Computed values

## CuScSi (space group P31m), neutral antisite Cu on the Si sublattice (next to 3 Cu and 6 Sc), 27-atom cell, from the pure elements
DFT-PBEsol results
defect formation energy: 2.07 eV

## BiMgK (space group P4/nmm), (100)-oriented surface, 9.7 Å film
HSE06@PBE results
calculated smallest direct gap: 0.989 eV
experimental value: bulk BiMgK (P4/nmm): band gap 0.02 eV (single crystal, 5.2 K, scanning tunnelling spectroscopy)

## Al2GeSiO7 (space group Cm)
WC results
calculated smallest direct gap: 3.773 eV

## Au4Ti (space group C2/m), Cu-for-Au substitution, 1 in 24
DFT (r2SCAN) results
remark: doubtful
D(E) averaged from about 0.4 eV below to about 0.4 eV above E_F: 0.446 states/eV per atom

## Al6PSb3As2 (space group Pm)
DFT (r2SCAN) results
m_h* (harmonic average over directions): 0.236 mₑ
mixing energy relative to Al6PAs5 and Al6PSb5 in the Pm structure: 28.83 meV per atom

## C49 ZrSi2, (001)-oriented surface, 7.3 Å film
DFT (r2SCAN) results
remark: doubtful: it includes the strain energy of another functional's geometry
surface energy per unit area: 1.57 J m-2

## NiFeB2 (space group P21/m)
PET-OMat-S (machine-learned potential) results
volume per atom: 7.9 Å³ per atom

## Ag2O3 (space group Fdd2)
DFT (r2SCAN) results
ΔH_f: -0.05 eV atom⁻¹
experimental value: formation enthalpy 33.9 kJ/mol (298 K)

## PdPtFe2 (space group Pmmm), (110)-oriented surface, 4.3 Å film
DFT-PBEsol results
work function Φ: 4.98 eV

## Cu3Au-type Ni3Pt, (111)-oriented surface, 10.6 Å film
DFT-PBE results
magnetic moment: 0.65 μB per atom

## MnTe (space group P63/mmc), (11-20)-oriented surface, 8.4 Å film
DFT-PBE results
remark: not the ground state
D(E) averaged from about 0.4 eV below to about 0.4 eV above E_F: 0.773 states/eV per atom
spin polarization around the Fermi energy: 5.04 %
highest spin moment of any atom: 3.788 μB

## AlB2 (space group P6/mmm), (11-20)-oriented surface, 4.5 Å film
rev-vdW-DF2 results
work function Φ: 5.18 eV

## HfSTe (space group P3m1)
rev-vdW-DF2 results
volume per atom: 26.4 Å³ per atom

## BaSrHfTiO6 (space group F-43m)
MACE-MPA-0 (machine-learned potential) results
bulk modulus K: 166 GPa

## ordered Ga0.75Al0.25As (space group Amm2)
DFT-PBE results
calculated widest DOS gap near the Fermi level E_F: 0.441 eV
calculated E_LUMO − E_HOMO: 0.441 eV
experimental value: Ga0.75Al0.25As (alloy, F-43m): band gap 1.81 eV (film, 300 K, direct, reflectivity)

## CdO (space group F-43m), Ga-for-Cd substitution, 1 in 16
DFT (r2SCAN) results
lattice parameter along the a axis: 5.057 angstrom
average bond length at the dopant site (4 nearest neighbors): 1.882 angstrom
change in average atomic volume: -2.147 %